{"compound": "Hg3STe2", "space_group": "No. 119", "method": "PBEsol", "volume [Å³ per atom]": 31.4}
{"compound": "InYAl2N4", "space_group": "I-4", "method": "PET-MAD-S 1.6 (machine-learned potential)", "volume [Å³ per atom]": 13.3}
{"compound": "strontium (Sr)", "space_group": "No. 225", "method": "PBEsol", "volume [Å³ per atom]": 51.9, "expt.": "volume 56.32 Å³/atom (diffraction)"}
{"compound": "cadmium telluride (CdTe)", "system": "-3% [111] uniaxial strain", "method": "revTPSS", "volume [Å³ per atom]": 34.8, "expt.": "unstrained CdTe (F-43m): volume 34.01 Å³/atom (diffraction)"}
{"compound": "Ag", "space_group": "Fm-3m", "system": "+1.5% biaxial strain in the (001) plane", "method": "LDA", "volume [Å³ per atom]": 16.3, "expt.": "unstrained Ag (Fm-3m): volume 17.05 Å³/atom (293 K, diffraction)"}
{"compound": "stannite-type copper zinc germanium sulfide", "method": "PET-OMAD-S (machine-learned potential)", "volume [Å³ per atom]": 18.2}
{"compound": "ScNi", "space_group": "No. 221", "system": "at 4 gigapascals", "method": "LDA", "volume [Å³ per atom]": 14.2, "expt.": "ScNi (Pm-3m) at ambient pressure: volume 15.94 Å³/atom (diffraction)"}
{"compound": "hexagonal niobium diboride", "method": "PBEsol", "volume [Å³ per atom]": 9.1}
{"compound": "zinc-blende BP", "space_group": "F-43m", "system": "-0.75% biaxial strain in the (110) plane", "method": "PET-OMAD-S (machine-learned potential)", "volume [Å³ per atom]": 11.4, "expt.": "unstrained BP (F-43m): volume 11.68 Å³/atom (diffraction)"}
{"compound": "Zn2STe", "space_group": "No. 115", "system": "(001) in-plane biaxial strain of -1.5%", "method": "MACE-MPA-0 (machine-learned potential)", "volume [Å³ per atom]": 24.5}
{"compound": "B2 ZrRu", "space_group": "Pm-3m", "system": "at 6 GPa", "method": "PBE", "volume [Å³ per atom]": 16.9, "expt.": "ZrRu (Pm-3m) at ambient pressure: volume 17.16 Å³/atom (diffraction)"}
{"compound": "ScGaPAs", "space_group": "No. 156", "method": "PBEsol", "volume [Å³ per atom]": 24.2}
{"compound": "GaAlN2", "space_group": "No. 123", "method": "optB88-vdW", "volume [Å³ per atom]": 9.2}
{"compound": "TaW3", "space_group": "No. 65", "method": "PET-MAD-S 1.6 (machine-learned potential)", "volume [Å³ per atom]": 16.4}
{"compound": "purple plague (AuAl2)", "space_group": "Fm-3m", "method": "EAM (force field)", "volume [Å³ per atom]": 19.9, "expt.": "volume 18.00 Å³/atom (diffraction)"}
{"compound": "TaWGe", "space_group": "No. 156", "method": "PBEsol", "volume [Å³ per atom]": 16.9}